Simulation summary

Compound & Space group & System & Theory & Remark & Result & experiment \\
\hline
VTaCB & P-6m2 & - & PBEsol & - & minimum optical phonon frequency ω_min at the Γ point (imaginary modes negative) 249.3 1/cm; phonon-limited in-plane resistivity ρab at 300 K 30.29 micro-ohm cm; phonon resistivity ρph parallel to c at T = 300 K 8.674 micro-ohm cm; electron-phonon coupling constant λ 0.351; mean free path of electrons at 300 K 9.397 nm & - \\
Ga2Fe2YC & P4/mmm, tetragonal & - & WC & - & calculated VBM–CBM gap 0.00 eV & - \\
Cu2SiS3 & Cmc21 & -3% biaxial strain in the (001) plane & PBE0-1/3 & - & calculated minimum vertical band gap 3.853 eV; total energy per atom referenced to zero strain 16.55 meV atom⁻¹; average in-plane stress (σxx + σyy)/2 (tensile > 0) -5.120 GPa & unstrained Cu2SiS3 (Cc): band gap = 2.56 eV (powder) \\
Cr3Ta4 & I4/mmm, tetragonal & - & LDA & - & D(E) averaged from about 0.2 eV below to about 0.2 eV above EF 1.106 states/eV per atom & - \\
WOBr3 & C2/m, monoclinic & -1% uniaxial strain parallel to [100] & rVV10 & without LO-TO splitting & highest phonon wavenumber at q = 0 (without LO–TO splitting) 537 1/cm & - \\
InK2Br5 & C2, monoclinic & - & r2SCAN+D3(BJ) & - & directionally averaged hole effective mass (harmonic mean) 3.150 mₑ & - \\
AlN & R3m, rhombohedral & [0001] axis strained by +1.6%, remaining dimensions unchanged & PET-OMat-S (machine-learned potential) & - & total energy per atom referenced to zero strain 3.259 meV atom⁻¹; axial stress under uniaxial loading (tensile positive) 6.166 GPa & - \\
α-ThSi2-type LaGe2 & I41/amd & - & r2SCAN & - & average volume per atom 24.1 Å^3/atom & - \\
cubic BAs & F-43m & -1% biaxial strain in the (110) plane & GFN1-xTB (tight binding) & - & average volume per atom 12.8 Å^3/atom & unstrained BAs (F-43m): volume = 13.63 Å³/atom (diffraction) \\
ScBr2Cl & C2/m & - & rVV10 & - & directionally averaged hole effective mass (harmonic mean) 1.105 mₑ; GH 8.02 GPa; polycrystalline Young's modulus (Hill) 20.60 GPa; ω_max(Γ) of the simulation cell 309.9 1/cm; VRH Poisson's ratio 0.285 & - \\
Pd3Ta & R-3m, rhombohedral & - & r2SCAN & - & average volume per atom 15.3 Å^3/atom & Pd3Ta (I4/mmm): volume = 15.01 Å³/atom (diffraction) \\
ZnSe & P4_2/mnm, tetragonal & - & AM05 & - & ω_max(Γ) of the simulation cell 230.2 1/cm & - \\
In3Ga2P3As2 & Imm2 & +2% biaxial strain in the (001) plane & HISS & - & calculated VBM–CBM gap 1.53 eV & - \\
Zn6S2TeSe3 & P1 & +0.75% uniaxial strain along [001] & r2SCAN & - & longest center-to-vertex distance in the Te coordination polyhedron 2.608 Å; average lateral strain -0.213 % & - \\
ordered Sc0.6Al0.4N & R-3m, rhombohedral & +3% (0001) biaxial strain & r2SCAN & - & minimum optical phonon frequency ω_min at the Γ point (imaginary modes negative) 116.5 1/cm & - \\
VAlO4 & P2/c, monoclinic & - & r2SCAN & - & average volume per atom 9.1 Å^3/atom & - \\